{"compound": "ordered Hg0.375Zn0.625S0.75Te0.25", "space_group": "P3m1, no. 156", "system": "-0.5% uniaxial strain along [0001]", "method": "Stillinger-Weber (force field)", "volume [Å³ per atom]": 23.8}
{"compound": "KLiZnTe2", "space_group": "I-4m2, no. 119", "method": "DFT (LDA)", "volume [Å³ per atom]": 25.9}
{"compound": "D0a MoNi3", "method": "EAM (force field)", "remark": "doubtful: it relaxed to a cell whose proportions differ from the given one's by over 8%", "volume [Å³ per atom]": 12.0, "measured": "volume 11.90 Å³/atom (diffraction)"}
{"compound": "Ba3Ge4", "space_group": "Immm, no. 71", "method": "MACE-MPA-0 (machine-learned potential)", "volume [Å³ per atom]": 31.5, "measured": "Ba3Ge4 (Cmmm): volume 31.12 Å³/atom (diffraction)"}
{"compound": "PbMg2O3", "space_group": "Immm, no. 71", "method": "DFT-r2SCAN", "volume [Å³ per atom]": 12.4}
{"compound": "Cu2ZnSnS4", "space_group": "I-4, no. 82", "system": "at 8 GPa", "method": "DFT-HSE06", "volume [Å³ per atom]": 18.4, "measured": "Cu2ZnSnS4 (I-4) at ambient pressure: volume 20.02 Å³/atom (293 K, diffraction)"}
{"compound": "Pt7Cu", "space_group": "Fm-3m, no. 225", "system": "+2% biaxial strain in the (001) plane", "method": "DFT-r2SCAN", "volume [Å³ per atom]": 15.1, "measured": "unstrained Pt7Cu (Fm-3m): volume 14.77 Å³/atom (diffraction)"}
{"compound": "Sr2ZnBN3", "space_group": "P4/mmm, no. 123", "method": "MACE-MPA-0 (machine-learned potential)", "volume [Å³ per atom]": 15.8}
{"compound": "TaMoRh2", "space_group": "P4/mmm", "system": "at 2.5 GPa", "method": "DFT-r2SCAN", "volume [Å³ per atom]": 15.0}
{"compound": "MgGa2", "space_group": "I4/mmm, no. 139", "method": "DFT-PBEsol", "volume [Å³ per atom]": 18.2, "measured": "MgGa2 (P63/mmc): volume 19.01 Å³/atom (diffraction)"}
{"compound": "Pt5Cu", "space_group": "P4/mmm, no. 123", "method": "MEAM (force field)", "volume [Å³ per atom]": 14.5}
{"compound": "Hf2Ge", "space_group": "I4/mcm", "system": "+1.6% biaxial strain in the (110) plane", "method": "DFT-r2SCAN", "volume [Å³ per atom]": 19.6}
{"compound": "HfZrO4", "space_group": "P-4m2", "method": "DFT-r2SCAN", "volume [Å³ per atom]": 11.1}
{"compound": "BaLaPt", "space_group": "P4/nmm", "method": "DFT-PBEsol", "volume [Å³ per atom]": 32.7}
{"compound": "Pb2ZnOsO6", "space_group": "I4/m", "method": "DFT-r2SCAN", "volume [Å³ per atom]": 12.6}
{"compound": "ordered In0.5Al0.5S", "space_group": "I-42d, no. 122", "method": "DFT (LDA)", "remark": "doubtful: it relaxed to a cell whose proportions differ from the given one's by over 8%", "volume [Å³ per atom]": 22.6}
{"compound": "RbTlZn2Bi2", "space_group": "P-3m1, no. 164", "method": "DFT-r2SCAN", "volume [Å³ per atom]": 33.3}
{"compound": "TiW2Mo3Co7", "space_group": "R3m, no. 160", "method": "DFT-PBEsol", "volume [Å³ per atom]": 12.3}
{"compound": "SrY2Te4", "space_group": "P2/m, no. 10", "method": "WC", "volume [Å³ per atom]": 35.1}
{"compound": "AgBiS", "space_group": "P1, no. 1", "system": "at 4 GPa", "method": "r2SCANh", "volume [Å³ per atom]": 23.9}
{"compound": "Bi3Se4", "space_group": "R-3m", "method": "rev-vdW-DF2", "volume [Å³ per atom]": 29.1, "measured": "volume 29.67 Å³/atom (diffraction)"}
{"compound": "BaBi2S4", "space_group": "Cmcm, no. 63", "method": "PET-MAD-S 1.6 (machine-learned potential)", "volume [Å³ per atom]": 27.7}
{"compound": "MnS2", "space_group": "P63mc, no. 186", "system": "-3.6% biaxial strain in the (0001) plane", "method": "DFT (LDA)", "remark": "doubtful", "volume [Å³ per atom]": 15.0, "measured": "unstrained MnS2 (Pa-3): volume 18.76 Å³/atom (diffraction)"}
{"compound": "Ir8Si", "space_group": "I4/mmm, no. 139", "method": "DFT-HSE06", "volume [Å³ per atom]": 13.9}